DFT results

Compound & Space group & System & Method & Remark & Result & lab value \\
\hline
hexagonal LiBC & #187 & - & GGA-PBE & - & density 2.13 g/cm³; cohesive energy 5.61 eV/atom; states at Fermi level 0.04 per eV per atom & - \\
Pb2GaSbO6 & R3 & - & DD-r2SCANH with spin-orbit coupling & - & excess of the least direct gap over the band gap by DD-r2SCANH 0.67 eV & - \\
rhombohedral Li7Ge2O6F3 & #148 & - & r2SCANh & - & formation energy -2.5 eV per atom & - \\
triclinic NaGdCl4 & #2 & - & r2SCAN meta-GGA & - & computed band gap 3.9 eV & - \\
Mg7Fe3O10 & P-3m1 & - & r2SCAN meta-GGA & - & net magnetic moment 0.3 μB per atom & - \\
CdVO3 & Cmcm & - & r2SCAN meta-GGA & - & largest atomic moment 0.71 μB; magnetisation 0.00 T; lead of parallel spins over the best other order -1 meV per magnetic atom & CdVO3 (Pnma): net moment = 0.2 μB/atom (roughly, at 2 K, by SQUID magnetometry, on a polycrystal) \\
orthorhombic Rb2CoSe2 & #72 & - & r2SCAN+rVV10 & - & density 4.16 g/cm³; energy above competing phases -49 meV/atom; cohesive energy 3.40 eV/atom & - \\
cubic NaGdRhH6 & #216 & - & r2SCAN meta-GGA & the magnetic order is undecided & largest atomic moment 6.92 μB; magnetisation 0.00 T; size of the spin polarisation at Fermi level 0.0 %; lead of parallel spins over the best other order -2 meV per magnetic atom & - \\
tetragonal NaRhF6 & #119 & transition: Néel & r2SCAN linear response & - & mean-field Néel temperature by linear response 36 K; Curie-Weiss temperature by linear response -39 K; magnon bandwidth by linear response 10 meV; magnon speed by linear response 4.6 km/s & - \\
orthorhombic Sc3Ni4Al2Si2 & #71 & - & GGA-PBE & - & volume 15 Å³ per atom & - \\
Hf3Co2PdSn3 & P-62m & - & r2SCAN meta-GGA & - & volume 18 Å³ per atom & - \\
tetragonal NbV2O6 & #136 & transition: Curie & r2SCAN linear response, mean field & - & mean-field Curie temperature by linear response 480 K & - \\
orthorhombic Mn4Fe6C & #65 & - & r2SCAN meta-GGA & - & density 7.11 g/cm³; energy above competing phases 115 meV/atom; cohesive energy 4.33 eV/atom; states at Fermi level 0.56 per eV per atom & - \\
tetragonal LiMnSb & #93 & - & r2SCAN+rVV10 & - & density 4.62 g/cm³; cohesive energy 3.07 eV/atom & - \\
orthorhombic RaIBr & #62 & - & HSE06 with spin-orbit coupling & - & excess of the least direct gap over the band gap by HSE06 with spin-orbit coupling 0.00 eV; narrowing of HSE06's band gap by spin-orbit coupling 0.32 eV & - \\
monoclinic Pt2SnTe2 & #12 & - & r2SCAN+rVV10 & - & density 10.99 g/cm³; energy above competing phases 97 meV/atom; cohesive energy 4.55 eV/atom; states at Fermi level 0.38 per eV per atom & - \\
cubic Ra2GdBiO6 & #225 & compare: elements & GGA-PBE & - & volume in PBE 17.10 Å³ per atom; formation energy in PBE -2.324 eV per atom; largest moment on an atom in PBE 6.76 μB & - \\
triclinic U3O8(OH)2 & #2 & - & r2SCAN meta-GGA & - & mean voltage with Li down to 0.05 V 0.88 V; capacity for Li down to 0.05 V 673 mAh/g; change of volume with Li down to 0.05 V 52 % & - \\
KNa5Bi2 & R-3m & - & HSE06 hybrid DFT & - & computed least direct gap 0.34 eV & - \\
Heusler LuPt2In & - & - & r2SCAN meta-GGA & - & volume 19 Å³ per atom & - \\
orthorhombic V3O5 & #63 & - & r2SCAN+U & - & density 4.32 g/cm³; energy above competing phases 12 meV/atom; states at Fermi level 0.27 per eV per atom & V3O5 (Magnéli phase, P2/c): density = 4.76 g/cm³ \\
tetragonal Ba3SrCa2Mo2O12 & #115 & - & r2SCAN meta-GGA & - & volume 15 Å³ per atom & - \\
orthorhombic Rb2MnSe2 & #72 & - & r2SCAN meta-GGA & - & largest atomic moment 4.21 μB; magnetisation 0.00 T; lead of parallel spins over the best other order -135 meV per magnetic atom & - \\
monoclinic MnVF4 & #3 & - & r2SCAN+U & - & net magnetic moment 0.0 μB per atom & - \\
thortveitite-type Sc2Si2O7 & - & - & r2SCAN0 & - & computed band gap 7.6 eV & - \\
cubic ReO3 & #227 & - & GGA-PBE & - & shear modulus 95 GPa; Young's modulus 228 GPa & ReO3 (cubic, Pm-3m): shear modulus = 110.4 GPa (300 K, Hill average from single-crystal elastic constants, ultrasonic pulse) \\
tetragonal Sr3Fe2O4Cl2 & #139 & - & GGA-PBE & - & formation energy -2.1 eV per atom & - \\
triclinic Mg2Zr5O12 & #1 & - & r2SCAN meta-GGA & - & volume 12 Å³ per atom & - \\
orthorhombic Sc2TiCrC4 & #71 & - & r2SCAN meta-GGA & - & shear modulus 146 GPa; Young's modulus 350 GPa & - \\
triclinic Fe2InCrS6 & #2 & - & r2SCAN meta-GGA & - & computed band gap 0.8 eV & - \\
triclinic Na2MnF5 & #2 & - & r2SCAN+U+rVV10 & - & volume 14 Å³ per atom & - \\
rhombohedral CaNi(CN)2 & #166 & - & HSE06 hybrid DFT & - & band gap by HSE06 0.38 eV & - \\